First-principles data

Cu₂InGaO₄ (P3̄m1, #164), fixed Cu₂InAlO₄ cell | GW (G₀W₀@PBE) | calculated minimum direct energy gap 2.203 eV
GaAs (gallium(III) arsenide) (P6₃mc, #186), fixed GaP cell | PBEsol (remark: without LO-TO splitting) | maximum zone-center phonon frequency (no LO-TO splitting) 304 cm⁻¹ [experimental value: GaAs (P63mc): highest zone-centre phonon 267 cm⁻¹ (nanostructure, Raman scattering at room temperature)]
Fe (I4/mmm) | PBEsol | average DOS within approximately ±0.4 eV of the Fermi level 1.319 states/eV per atom | largest atomic spin magnetic moment 1.209 μ_B [experimental value: Fe (fcc, Fm-3m): ordered moment 0.7 μB (for Fe, metastable fcc phase)]
Cu₃SbP₂Cl₂ (Fmm2, #42) | PET-OMAD-S (machine-learned potential) | formation energy -0.10 eV atom⁻¹